Task: estimate the r²SCAN+rVV10 result for TiZrSi₂ (Pmmm) (under an applied pressure of 8 GPa).
Answer: density of states within about 0.2 eV of the Fermi energy 0.434 states/eV per atom and ⟨v_F⟩ 5.583 10⁵ m/s

Task: estimate the PET-OMat-S (machine-learned potential) result for Ga₂Ca (P6/mmm) (remark: doubtful: it relaxed to a cell whose proportions differ from the given one's by over 8%).
Answer: average volume per atom 24 A^3/atom

Q: What does DFT-PBE give for CuNi₃ (I4/mmm)?
A: The ⟨v_F⟩ is 2.124 10⁵ m/s, the spin polarization P close to the Fermi level is -68.33 %, the maximum local spin moment is 0.554 Bohr magnetons, the ħω_p (directional average) is 5.277 eV, the free-carrier plasma energy in the ab plane is 5.407 eV and the c-axis unscreened plasma energy is 5.008 eV.

Q: What does SCAN give for cubic VSrO₃ (Pm3̄m) ((110) biaxial strain, ε = -1.5%) (remark: doubtful)?
A: The total magnetic moment per atom is 0.2 Bohr magnetons per atom.

Q: What does DFT-PBEsol give for Cr₂Cu₂PAs (P4mm) (+3.6% shear, axes [110] and [001])?
A: The average nearest-neighbor distance is 2.371 Å, the smallest first-neighbour distance of copper is 2.402 Å and the largest Cu–ligand distance in the first coordination shell is 2.986 Å.

Q: What does RPBE give for Tl₉Sb₂AsS₉ (P3m1) (+3% (112̄0) biaxial strain, out-of-plane dimension fixed)?
A: The calculated bandgap is 1.7 eV.

Q: What does PBE+D3(BJ) give for W2MoReSe8 (P3m1) (-2.25% biaxial strain in the (10-10) plane, other dimensions held)?
A: The total magnetic moment per atom is 0.0 Bohr magnetons per atom.

Experiment gives unstrained SiC (3C (zinc blende), F-43m) a highest zone-centre phonon of 797.5 cm⁻¹ (292 K, FTIR reflectance).
Task: estimate the r²SCAN+rVV10 result for SiC (P-6m2) (+1% uniaxial strain along [1-100]) (remark: without LO-TO splitting).
Answer: highest phonon wavenumber at q = 0 (without LO–TO splitting) 1012 cm-1

Task: estimate the SCAN result for AlGaSc₂O₆ (R3).
Answer: calculated bandgap 5.4 eV

Task: estimate the DFT-PBE result for Mo₂Ti (Fmmm).
Answer: largest Ti–ligand distance in the first coordination shell 2.775 Å

Task: estimate the rev-vdW-DF2 result for PbCr2SnO6 (P4mm).
Answer: total magnetic moment per atom 0.4 Bohr magnetons per atom

Q: What does DFT-HSE06 give for NiPSe3 (R3)?
A: The total magnetic moment per atom is 0.0 Bohr magnetons per atom.

Task: estimate the PET-MAD-S 1.6 (machine-learned potential) result for LaH₂F (P4/mmm).
Answer: bulk modulus B_0 43 GPa

Task: estimate the DFT-r2SCAN result for zinc-blende SiGe (F-43m) (-1.5% biaxial strain in the (001) plane).
Answer: calculated E_g (direct) 2.278 eV

Task: estimate the DFT-PBEsol result for Ta₂LiNaO₆ (R32) (remark: doubtful).
Answer: CBM effective mass 0.58 mₑ

In the lab, Ga0.6In0.4P (alloy, F-43m) shows a band gap of 1.85 eV (approximate, 30-35 nm film made by In ion implantation into GaP(111) and annealing).
Task: estimate the r²SCAN0 result for Ga₃In₂P₅ (R3m).
Answer: calculated E_g (direct) 2.573 eV

Measurements on Sb2S3 (Pnma) find a formation enthalpy of -36 kcal/mol (298 K).
Q: What does PET-OMAD-S+D3(BJ) (machine-learned potential) give for antimony(III) sulfide (C2/m)?
A: The formation energy is -0.4 eV per atom.

Experiment gives AlTa4C3 (P63/mmc) a volume of 12.64 Å³/atom (293 K, diffraction).
Task: estimate the DFT-r2SCAN result for AlTa₄C₃ (P6₃/mmc).
Answer: average volume per atom 13 A^3/atom

Q: What does DFT (LDA) give for CoMo₃ (Pm3̄n)?
A: The density of states within about 0.2 eV of the Fermi energy is 1.341 states/eV per atom, the spin polarization P close to the Fermi level is -16.45 % and the maximum local spin moment is 0.572 Bohr magnetons.

Task: estimate the r²SCAN+D3(BJ) result for phosphorus triiodide (R3̄).
Answer: CBM effective mass 0.79 mₑ

Task: estimate the DFT-PBE result for ZrAl₂CaO₆ (R32) (under an applied pressure of 3 GPa).
Answer: m_h* (harmonic average over directions) 0.979 mₑ

Task: estimate the SCAN result for anti-Ruddlesden-Popper Sr₄Sb₂O (remark: without LO-TO splitting).
Answer: highest phonon wavenumber at q = 0 (without LO–TO splitting) 310 cm-1

Q: What does rev-vdW-DF2 give for PbGe₂SnTe₅ (P3m1) ((0001) biaxial strain, ε = -1%)?
A: The a-axis length is 4.232 Å, the c is 17.43 Å, the ρ is 6.813 g/cm^3, the average nearest-neighbor distance is 2.960 Å, the smallest first-neighbour distance of lead is 3.027 Å and the largest Pb–ligand distance in the first coordination shell is 3.027 Å.

Q: What does PET-OMat-S (machine-learned potential) give for Ni₃Co₄W (P4̄m2)?
A: The min. optical phonon freq. at Γ (imag. as negative) is 132.5 cm-1.